Q: What does HSE06+D3(BJ) give for monoclinic NbReSe4 (space group Pm, #6)?
A: The volume per atom is 19.1 A^3/atom.

Task: estimate the MS1 result for tetragonal WCo2Ni (space group P4/mmm, #123).
Answer: volume per atom 11.3 A^3/atom

Task: estimate the DFT (PBEsol) result for monoclinic Ru4Cu2NiAl7 (space group C2/m, #12).
Answer: volume per atom 12.9 A^3/atom

Q: What does rev-vdW-DF2 give for Ga8TeSe4S3 (space group P3m1) (at 1 GPa)?
A: The volume per atom is 23.6 A^3/atom.

In the lab, unstrained Na2ZnBr4 (Pnma) shows a volume of 29.81 Å³/atom (diffraction).
Q: What does PET-MAD-S 1.6 (machine-learned potential) give for orthorhombic Na2ZnBr4 (space group Cmmm, #65) (biaxial ε∥ = -1%, (001) plane)?
A: The volume per atom is 27.7 A^3/atom.

Q: What does r2SCAN meta-GGA give for tetragonal SrNi2P2 (space group I4/mmm, #139)?
A: The volume per atom is 16.8 A^3/atom.

Q: What does MACE-MPA-0 (machine-learned potential) give for tetragonal Nb5Ru (space group P4/mmm, #123)?
A: The volume per atom is 17.4 A^3/atom.

Task: estimate the r2SCAN meta-GGA result for Au5GaP (space group P4/mmm).
Answer: volume per atom 17.8 A^3/atom